NaPoSeS (I-4m2), 1 + 1 superlattice by PET-MAD-S 1.6 (machine-learned potential) → volume 25.5 Å³ per atom
MgAsP (C222), 2 + 2 superlattice by HSE06 hybrid DFT → volume 22.7 Å³ per atom
SrCo2Ga2 (Fddd) by DFT (PBEsol) → volume 17.7 Å³ per atom
MoNi3 (P63/mmc) by SevenNet-l3i5 (machine-learned potential) → volume 11.9 Å³ per atom [lab value: MoNi3 (Pmmn): volume = 11.90 Å³/atom (diffraction)]
rhombohedral BaTiO<sub>3</sub> by HSE06 hybrid DFT → volume 12.9 Å³ per atom [lab value: volume = 12.84 Å³/atom (diffraction)]
Ti2CuAl2 (I4mm) by DFT (PBEsol) → volume 14.7 Å³ per atom
ordered Rb<sub>0.5</sub>K<sub>0.5</sub>BaP (P-4m2), 1 + 1 superlattice by vdW-DF-cx → volume 36.9 Å³ per atom
InGa2As2Sb (Imm2) by PET-MAD-S 1.6 (machine-learned potential) → volume 26.5 Å³ per atom
FeCo<sub>2</sub>Pt<sub>2</sub>Pd<sub>3</sub> (I4mm), 1 + 1 superlattice by EAM (force field) → volume 13.5 Å³ per atom
V<sub>10</sub>PtRh (Pmmm), 1 + 1 superlattice by r2SCAN meta-GGA → volume 13.3 Å³ per atom
In (I4/mmm) by WC → volume 26.1 Å³ per atom [lab value: volume = 26.02 Å³/atom (diffraction)]
AlVO<sub>4</sub> (Fd-3m) by r2SCAN meta-GGA → volume 10.9 Å³ per atom
Zr<sub>3</sub>AlC (Pm-3m) by r2SCAN meta-GGA → volume 18.5 Å³ per atom
TaNb3Co4 (I4mm) by HISS → volume 14.1 Å³ per atom
CaPbCu<sub>4</sub>O<sub>6</sub> (P2<sub>1</sub>/m), 2 + 2 superlattice by DFT (PBEsol) → volume 13.0 Å³ per atom
AlGaS<sub>2</sub>Te (Imm2), 1 + 1 superlattice by r2SCAN+rVV10 → volume 25.2 Å³ per atom
PbZnSbF (P4/nmm) by DFT (PBEsol) → volume 21.1 Å³ per atom
Ga2PAs (Cm) by PET-OMAD-S (machine-learned potential) → volume 21.4 Å³ per atom
AgNi (Cmmm) by PET-OMat-S (machine-learned potential) → volume 14.2 Å³ per atom
Rb<sub>2</sub>ZrI<sub>3</sub>Br<sub>3</sub> (R3m), 1 + 1 superlattice by HSE06 hybrid DFT → volume 41.4 Å³ per atom
WMoRuRh (P4mm), 3 + 3 superlattice by r2SCAN meta-GGA → volume 14.7 Å³ per atom
Ti<sub>2</sub>GaO (P6<sub>3</sub>/mmc) by DFT (PBEsol) → volume 12.5 Å³ per atom
AlB2-type ZrB<sub>2</sub> (P6/mmm) by r2SCAN meta-GGA → volume 10.3 Å³ per atom [lab value: volume = 10.18 Å³/atom (diffraction)]
ScTiAu2 (P2/m), 2 + 2 superlattice by SevenNet-l3i5 (machine-learned potential) → volume 18.5 Å³ per atom
HgInGaS<sub>4</sub> (I-4), 1 + 1 superlattice by DFT (PBEsol) → volume 24.1 Å³ per atom
V2Cu2AlIn (P4/nmm), 2 + 2 superlattice by r2SCAN meta-GGA → volume 14.3 Å³ per atom
V<sub>2</sub>Fe (I4/mmm) by SevenNet-0 (machine-learned potential) → volume 12.0 Å³ per atom
Fe<sub>3</sub>Co<sub>3</sub>Ni<sub>2</sub> (P2/m), 1 + 1 superlattice by DFT (PBEsol) → volume 10.7 Å³ per atom
β-MoB<sub>2</sub> by DFT (PBEsol) → volume 9.0 Å³ per atom [lab value: MoB2 (P6/mmm): volume = 8.27 Å³/atom (diffraction)]
TiTaBi (P4/nmm) by HSE06 hybrid DFT → volume 19.4 Å³ per atom
HfRu<sub>2</sub>Cu (P4/mmm) by DFT (PBEsol) → volume 14.4 Å³ per atom
ReAuGa<sub>2</sub> (Pmma) by r2SCAN meta-GGA (remark: doubtful: it relaxed to a cell whose proportions differ from the given one's by over 8%) → volume 16.0 Å³ per atom